{"compound": "Cd₈S₄Se₃Te", "space_group": "P3m1, trigonal", "method": "B3LYP", "calculated smallest direct gap [eV]": 1.054}
{"compound": "diamond-cubic germanium", "system": "8 GPa", "method": "DFT-PBE", "calculated smallest direct gap [eV]": 0.470}
{"compound": "W₂Mo₂S₇Se", "space_group": "Pm, monoclinic", "system": "(001) plane strained biaxially by -1.6%", "method": "HSE06@PBE", "calculated smallest direct gap [eV]": 1.815}
{"compound": "Al₂Sc₂InGa₂N₇", "space_group": "Imm2, orthorhombic", "method": "DFT-PBE", "calculated smallest direct gap [eV]": 1.474}
{"compound": "Rb3K3Ag2O2", "space_group": "Pmmm", "method": "PBE0", "calculated smallest direct gap [eV]": 1.745}
{"compound": "ZrO2", "space_group": "P42/nmc", "system": "+2% biaxial strain in the (110) plane", "observed": "ZrO2 (tetragonal, P42/nmc): smallest direct gap = 5.87 eV (film, nanostructure, 5 nm layers in Al2O3 nanolaminate, Al2O3 absorption subtracted, optical transmission and reflection)", "method": "HSE06@PBE", "calculated smallest direct gap [eV]": 6.062}
{"compound": "ordered GeS₀.₂₅Se₀.₇₅", "space_group": "Pmm2, orthorhombic", "method": "DFT-PBEsol", "calculated smallest direct gap [eV]": 0.631}
{"compound": "Ga5Al3N8", "space_group": "Cm", "system": "Cm order with 58% unlike pairs", "method": "DFT-PBEsol", "calculated smallest direct gap [eV]": 2.706}
{"compound": "Na₂KS₃", "space_group": "Amm2, orthorhombic", "system": "+1.5% strain applied along the [100] axis", "method": "HSE06@PBE", "calculated smallest direct gap [eV]": 2.679}
{"compound": "ZnScAlO₄", "space_group": "Imma, orthorhombic", "method": "DFT-PBEsol", "calculated smallest direct gap [eV]": 3.382}
{"compound": "GeSi2O6", "space_group": "C2", "system": "+1.2% uniaxial strain along [001]", "method": "GLLB-SC", "calculated smallest direct gap [eV]": 8.198}
{"compound": "ordered Ge₀.₅Sn₀.₅Se₂", "system": "sheet, at the lattice parameters of HfSnSe₄", "method": "DFT-HSE06", "calculated smallest direct gap [eV]": 1.165}
{"compound": "InGa2AlO6", "space_group": "Cm", "system": "at 3 GPa", "method": "HSE06@PBE", "calculated smallest direct gap [eV]": 3.491}
{"compound": "B2 rubidium iodide", "observed": "RbI (rocksalt, Fm-3m): band gap = 6.1 eV", "method": "HSE06@PBE", "calculated smallest direct gap [eV]": 4.759}
{"compound": "HfZr₂TiO₈", "space_group": "Pmm2, orthorhombic", "method": "DFT-PBE", "calculated smallest direct gap [eV]": 2.905}
{"compound": "Sn₂GeSiO₈", "space_group": "Cmm2, orthorhombic", "method": "HSE06@PBE", "calculated smallest direct gap [eV]": 2.933}
{"compound": "rutile tin dioxide", "space_group": "P4₂/mnm, tetragonal", "system": "(001) plane strained biaxially by +2%", "observed": "unstrained SnO2 (rutile, P42/mnm): band gap = 3.5 eV", "method": "GW (G0W0@PBE)", "calculated smallest direct gap [eV]": 1.532}
{"compound": "Ga₂CS", "space_group": "R3m, rhombohedral", "system": "[0001] axis strained by +2%, remaining dimensions unchanged", "method": "HSE06@PBE", "calculated smallest direct gap [eV]": 2.000}
{"compound": "ordered Sn₀.₅Si₀.₅C", "space_group": "R3m, rhombohedral", "method": "DFT (LDA)", "calculated smallest direct gap [eV]": 2.158}
{"compound": "4H-silicon carbide", "observed": "SiC (cubic, F-43m): smallest direct gap = 6.0 eV (300 K)", "method": "DFT-HSE06", "calculated smallest direct gap [eV]": 4.423}
{"compound": "BaTiO3", "space_group": "Pm-3m", "system": "on the lattice of SrTiO3", "observed": "unstrained BaTiO3 (Pm-3m): band gap = 3.41 eV (thermal gap from high-temperature equilibrium conductivity (above 600 C), conductivity minimum vs PO2)", "method": "GW (G0W0@PBE)", "calculated smallest direct gap [eV]": 3.264}
{"compound": "ordered Ge₁.₅Si₁.₅N₄", "space_group": "Pm, monoclinic", "system": "(001) plane strained biaxially by +0.8%", "method": "DFT-PBE", "calculated smallest direct gap [eV]": 3.090}
{"compound": "In₂AlAs₃", "space_group": "P3m1, trigonal", "method": "DFT-HSE06", "calculated smallest direct gap [eV]": 1.124}
{"compound": "Sc₄Al₃N₇", "space_group": "R-3m, rhombohedral", "system": "R-3m ordering, 14% unlike pairs", "method": "SCAN", "calculated smallest direct gap [eV]": 1.569}
{"compound": "KNbO3", "space_group": "Amm2", "system": "+1% uniaxial strain along [100]", "method": "GW (G0W0@LDA)", "calculated smallest direct gap [eV]": 4.458}
{"compound": "ordered ZnS₀.₅Te₀.₅", "space_group": "P3m1, trigonal", "method": "DFT (LDA)", "calculated smallest direct gap [eV]": 0.171}
{"compound": "Cs₂TaNbO₆", "space_group": "Pmm2, orthorhombic", "system": "-3.6% equibiaxial strain in (001), other strain components zero", "method": "HSE06@PBE", "calculated smallest direct gap [eV]": 4.297}
{"compound": "petedunnite (CaZnSi2O6)", "space_group": "C2/c", "method": "PBE0@PBE", "calculated smallest direct gap [eV]": 7.263}
{"compound": "bismuth telluroiodide", "system": "sheet", "method": "PBEsol+SOC", "calculated smallest direct gap [eV]": 1.044}
{"compound": "ordered W₀.₅Mo₀.₅O₃", "space_group": "P4/n, tetragonal", "system": "-0.75% strain applied along the [100] axis", "method": "HSE06@PBE", "calculated smallest direct gap [eV]": 2.261}
{"compound": "PbAl2SnO6", "space_group": "I-42m", "method": "DFT (LDA)", "calculated smallest direct gap [eV]": 1.216}
{"compound": "KLiO", "space_group": "F-43m", "method": "DFT-HSE06", "calculated smallest direct gap [eV]": 3.892}